First-principles data

Task: estimate the r²SCAN result for titanium substituting for indium in CuAu-ordered copper indium sulfide (1/8 substitution).
Answer: net magnetic moment of the simulation cell (spin only) 1 μ_B and maximum local spin moment 0.790 μ_B

Q: What does r²SCAN give for a (010)-oriented film of Co$_5$Pt$_6$Cu (approximately 11 Å in thickness, {110}-oriented in the parent tetragonal frame, iron in place of the outermost cobalt)?
A: The work function is 5.1 eV.

Task: estimate the BEEF-vdW result for cadmium substituting for zinc in cubic zinc nitride (1/24 substitution) (remark: doubtful: it includes the strain energy of another functional's geometry).
Answer: substitution energy 1.0 eV

Q: What does rVV10 give for a two-dimensional (2D) nanosheet of YCuMnTe$_3$ [#63] (1 monolayer)?
A: The mean density of states in a window of roughly ±0.2 eV centred on E$_F$ is 0.236 states/eV per atom, the electron spin polarization in an energy window around E$_F$ is 10.28 % and the maximum local spin moment is 4.083 μ_B.

Task: estimate the r²SCAN+rVV10 result for SrNiSi$_2$ [#166].
Answer: mean density of states in a window of roughly ±0.2 eV centred on E$_F$ 0.295 states/eV per atom and mean carrier speed at the Fermi energy 6.626 10⁵ m/s

Q: What does PBEsol give for the (001) facet of AgCuSb [#139] (12.6 Å thick film)?
A: The E$_{surf}$ is 0.5 J m⁻².

Task: estimate the PBEsol+D3(BJ) result for K$_2$CdGeSe$_3$S [#8].
Answer: directionally averaged hole effective mass (harmonic mean) 0.887 m0

Q: What does LDA give for the (100) facet of cadmium metastannate [#62] (11.2 Å thick film)?
A: The calculated band-gap energy is 0.8 eV.
Experiment gives bulk CdSnO3 (Pnma) a band gap of 3.0 eV (powder).

Q: What does HSE06 give for antimony substituting for magnesium in ordered Mg$_{0.4}$Cd$_{0.2}$Zn$_{0.4}$Te [#119] (1/6 substitution)?
A: The net magnetic moment of the simulation cell (spin only) is 1 μ_B and the maximum local spin moment is 0.429 μ_B.

Q: What does r²SCAN give for Al substituting for Sn in CoPt9Sn2 [P4/mmm] (1 in 4) (remark: not the ground state)?
A: The mean density of states in a window of roughly ±0.4 eV centred on E$_F$ is 0.603 states/eV per atom, the electron spin polarization in an energy window around E$_F$ is -8.38 %, the net magnetic moment of the simulation cell (spin only) is 7.538 μ_B and the maximum local spin moment is 2.426 μ_B.

Q: What does LDA give for a neutral Ca-on-Bi antisite in Ca5Bi3 [P63/mcm] (32-atom cell, Ca-rich) (remark: doubtful: it includes the strain energy of another functional's geometry)?
A: The defect formation energy is 0.9 eV.

Task: estimate the PET-MAD-S 1.6 (machine-learned potential) result for CsBr2F [P4/mmm].
Answer: V/N 34 A^3/atom